First-principles data

With LDA (VWN), we obtain for B20 nickel monosilicide (space group P2_13) (ε = +3% along [110], all other strain components zero) a mean density of states in a window of roughly ±0.2 eV centred on EF of 0.360 states/eV per atom.

With SevenNet-0 (machine-learned potential), we obtain for BaF7HSr3 (space group Amm2) a shear modulus (VRH average) of 25.40 GPa and an E_Hill of 65.99 GPa.

With PBE+U, we obtain for BaO14P4V2 (space group P-1) an average volume per atom of 14.2 Å³/atom. In experiments on BaO14P4V2 (C2/c), the volume is 12.52 Å³/atom (diffraction).

Calculations on GeSi3O8 (space group P2/m) with PBE0@PBE yield a calculated minimum direct band gap of 6.815 eV.

With PBE, we obtain for cotunnite hafnium dioxide (space group Pnma) (at 3 gigapascals) (remark: without LO-TO splitting) a highest optical phonon frequency at Γ of 690 cm-1. Experiment gives HfO2 (monoclinic, P21/c) at ambient pressure a highest zone-centre phonon of 774 cm⁻¹ (highest Raman-active mode, Raman spectroscopy).

With rigid-ion Morse (force field), we obtain for MgMnO2 (space group P3m1) a lowest q = 0 optical phonon frequency ν_opt (minus sign if imaginary) of 42.17 cm-1.

With PBEsol, we obtain for PtCo3SiS2 (space group R-3m) a total magnetic moment per atom of 0.36 μ_B/atom.

With PBE, we obtain for Al4AsP2Sb (space group R3m) (remark: doubtful) a ⟨ε∞⟩ of 9.516 and a n_avg (long-wavelength limit, mean over directions) of 3.085.

Calculations on a nanosheet of Pb2SSe (+1% in-plane uniaxial strain perpendicular to the shortest lattice vector) with PET-OMat-S (machine-learned potential) yield a strain energy Es of 0.317 meV per atom and a uniaxial membrane stress (negative in compression) of 0.213 N/m.

With LDA, we obtain for CrO6Pb2Ti (space group P4/mmm) an average volume per atom of 11.3 Å³/atom.

With PBE, we obtain for FeGe5Pr2Si (space group C2/m) a ΔHf of -0.46 eV atom⁻¹.

Calculations on lonsdaleite (carbon) (space group P6_3/mmc) ((0001) plane strained biaxially by -0.8%) with RPBE yield an average volume per atom of 5.7 Å³/atom. Measurements on unstrained C (P63/mmc) find a volume of 5.66 Å³/atom (diffraction).

Calculations on aluminium niobate (space group P-4m2) (at 8 gigapascals) with PBE yield an a of 3.368 Å, a unit cell dimension c of 5.090 Å, a ρ of 5.287 g/cm³, a mean NN distance of 1.897 Å, a distance from aluminum to the closest atom in its first coordination shell of 1.895 Å and a largest Al–ligand distance in the first coordination shell of 1.895 Å.

Calculations on O2SnZn (space group P4/nmm) with LDA (remark: doubtful: the gap is so narrow that the bands may be crossed or inverted) yield a calculated minimum direct band gap of 1.084 eV.

Calculations on GeNiPt (space group P3m1) with PBE yield a calculated E_gap of 0.00 eV.

With revTPSS, we obtain for WC-type niobium mononitride ((10-10) plane strained biaxially by -2.4%) an average volume per atom of 10.5 Å³/atom. Measurements on unstrained NbN (P-6m2) find a volume of 10.44 Å³/atom (diffraction).

With HSE06, we obtain for MoSeTe (space group P-6m2) (+1% biaxial strain in the (0001) plane) a calculated minimum direct band gap of 0.937 eV.

With PBE+D4, we obtain for NaAlTe2 (space group I4/mcm) (+1.5% uniaxial strain along [100]) a calculated minimum direct band gap of 1.249 eV.

With optB88-vdW, we obtain for FeNi3Zr2 (space group R-3m) a total magnetic moment per atom of 0.18 μ_B/atom.

With PBE, we obtain for O6Si2Sn (space group C2) a me* of 0.57 m₀.

With r2SCAN, we obtain for CNTa2 (space group Imm2) (ordering with Imm2 symmetry, 62% of pairs unlike) a mean density of states in a window of roughly ±0.4 eV centred on EF of 0.498 states/eV per atom.

With PBE, we obtain for α-BiBO (space group C2) ((100) plane strained biaxially by +1.5%) (remark: doubtful) a b of 5.660 Å. In the lab, BiB3O6 (monoclinic, C2) shows a = 7.116, b = 4.993, c = 6.508 Å (crystal structure from earlier work, on the paper's own axes).

Calculations on a sheet of WMoS2Te2 (+3% biaxial strain in its plane) with r2SCAN yield a conduction band minimum below the vacuum level of 4.32 eV.

Calculations on hexagonal trisodium antimonide ((0001) plane strained biaxially by -1.5%) with PBEsol yield a lowest q = 0 optical phonon frequency ν_opt (minus sign if imaginary) of 45.63 cm-1.

Calculations on ClMn2N (space group R-3m) with PBEsol (remark: not the ground state) yield a total magnetic moment per atom of 1.36 μ_B/atom.

Calculations on Al2GaInO6 (space group R3) with revPBE+D3(BJ) yield a lowest q = 0 optical phonon frequency ν_opt (minus sign if imaginary) of 157.2 cm-1.

Calculations on Ba2TiMnO6 (space group P4/mmm) with PBEsol (remark: not the ground state) yield a ρ of 6.424 g/cm³, a mean NN distance of 2.113 Å, an a of 3.952 Å, a unit cell dimension c of 7.835 Å and an average nearest-neighbor distance at the 12-coordinate Ba site of 2.787 Å.

With rVV10, we obtain for Re2S2SeTe (space group P3m1) an average volume per atom of 21.1 Å³/atom.

Calculations on InN2Sc (space group P3m1) with WC yield a me* of 0.20 m₀.

Calculations on HfNbO6Pb2 (space group P4/mmm) (ordering with P4/mmm symmetry, 67% of pairs unlike) with r2SCAN yield a calculated E_gap of 0.00 eV.

With PBEsol, we obtain for Mg4O8SiTi (space group F-43m) a ΔHf of -2.93 eV atom⁻¹.

With PBEsol, we obtain for La2NiAlO6 (space group P4/mmm) a mean density of states in a window of roughly ±0.2 eV centred on EF of 0.101 states/eV per atom and a spin polarization around the Fermi energy of 1.91 %.